- In3GaP4 (#38): r²SCAN longest distance from P to its first shell of neighbours 2.575 Å
- InTaO4 (#36): LDA (remark: doubtful: it includes the strain energy of another functional's geometry) formation energy -2.72 eV/atom
- C16H6S6 (#15), pressure: 0.5 GPa: r2SCAN+D3(BJ) hole mass (harmonic mean over directions) 1.186 m_e
- Bi4Ta2O11 (#2): r²SCAN (remark: doubtful) hole mass (harmonic mean over directions) 3.517 m_e
- GeSc2Te4 (I-4): LDA calculated band gap 0.50 eV
- Na4CuI5 (#166): PBEsol calculated smallest direct gap 1.863 eV
- Sr2Pb2Mg2P2BiSb (#8), in the Sr2Ca2Mg2P2BiSb lattice: PBEsol hole mass (harmonic mean over directions) 0.408 m_e
- Ti4Mo3 (R-3m): SevenNet-0 (machine-learned potential) lowest optical phonon at the zone centre (negative if imaginary) 72.96 cm⁻¹
- C8H12 (#15), pressure: 6 GPa: HSE06+D3(BJ) calculated band gap 7.25 eV
- low-temperature monoclinic BaBiO3 (#14), +3% equibiaxial strain in (001), other strain components zero: PBEsol energy relative to the unstrained cell 22.62 meV/atom, mean in-plane stress, positive in tension 7.189 GPa
- greenockite (CdS), +1.5% shear, axes [0001] and [11-20]: HSE06 calculated smallest direct gap 2.183 eV, energy relative to the unstrained cell 0.305 meV/atom, shear stress 0.243 GPa; vs expt.: unstrained CdS (P63mc): band gap = 2.4 eV (bulk)
- Zr2WTe6 (C2/m): HSE06 calculated band gap 0.00 eV
- Ti8Cr (I4/mmm): PBEsol density 5.037 g/cm³, mean distance to the nearest neighbour 2.654 Å, lattice constant a 9.647 Å, lattice constant c 3.081 Å, mean distance from the Ti site to its first shell of neighbours 2.868 Å
- wurtzite BeO (P63mc), -3.6% uniaxial strain along [1-100]: PBEsol volume 6.7 Å³/atom; vs expt.: unstrained BeO (P63mc): volume = 6.90 Å³/atom (diffraction)
- TaMn2In (#123), ferromagnetic (110) planes stacked antiferromagnetically: PBEsol density of states within about 0.4 eV of the Fermi level 0.934 states/eV per atom, largest spin moment on one atom 1.216 μB, energy relative to the ferromagnetic start 27.92 meV per Mn atom
- PbSnZnTe3 (#107): r2SCAN+SOC density of states within about 0.2 eV of the Fermi level 0.140 states/eV per atom
- cubic KNbO3, pressure: 4 GPa: WC calculated smallest direct gap 2.218 eV
- B1 YN: GW (G₀W₀@HSE06) calculated band gap 1.15 eV; vs expt.: band gap = 1.5 eV
- SrRuO3 (Pnma), +3.38% shear strain between [010] and [100]: r²SCAN (remark: doubtful: the average over energy may be far from the value at the Fermi level itself, and can even change the other way) density of states within about 0.4 eV of the Fermi level 0.819 states/eV per atom
- ScCuSe2 (#166): vdW-DF-cx elastic constant C33 198.8 GPa, elastic constant C44 0.94 GPa, Poisson's ratio (Hill average) 0.409
- wolframite-type MgWO4 (P2/c), -1.5% uniaxial strain along [010]: TM volume 10.9 Å³/atom; vs expt.: unstrained MgWO4 (P2/c): volume = 10.98 Å³/atom (diffraction)
- C2H6N10O2 (#2), pressure: 6 GPa: DD-RSH-CAM calculated smallest direct gap 5.840 eV
- EuPtAl2 (Cmcm): HSEsol calculated band gap 0.00 eV
- Li3VSSe3 (#160): SevenNet-0 (machine-learned potential) elastic constant C44 8.22 GPa, Poisson's ratio (Hill average) 0.309, longitudinal speed of sound in a polycrystal 2.850 km/s, transverse speed of sound in a polycrystal 1.499 km/s, elastic Debye temperature 163.3 K